Simulation summary

r²SCAN+rVV10 gives NaSb2Te4 (R-3m) an atomic volume of 32 Å³ per atom.
r²SCAN gives TlIn7Te8Se4 (P1) an atomic volume of 35 Å³ per atom.
r²SCAN predicts that Ba2Ca3C3P2 (Pnma) has an atomic volume of 23 Å³ per atom.
r²SCAN gives Y2Ge5 (Immm) an atomic volume of 21 Å³ per atom.
HSE06+D3 gives Ag2In2TeS3 (C2) an atomic volume of 26 Å³ per atom.
r²SCAN predicts that AgCd2GaS4 (Pmn21) has an atomic volume of 23 Å³ per atom. As measured, it has a volume of 23.30 Å³/atom (293 K, diffraction).
r²SCAN gives Sc4Mg23 (F-43m) an atomic volume of 23 Å³ per atom.
r²SCAN gives BaBe2WN4 (P31c) an atomic volume of 14 Å³ per atom.
r²SCAN+rVV10 gives Ca2LaRh2O7 (Cmc21) an atomic volume of 12 Å³ per atom.
r²SCAN gives LaBe2Ge2 (I4/mmm) an atomic volume of 17 Å³ per atom.
r²SCAN predicts that Hf2GaAl (P21/c) has an atomic volume of 19 Å³ per atom.
r²SCAN gives SrCuScS3 (Cmcm) an atomic volume of 20 Å³ per atom.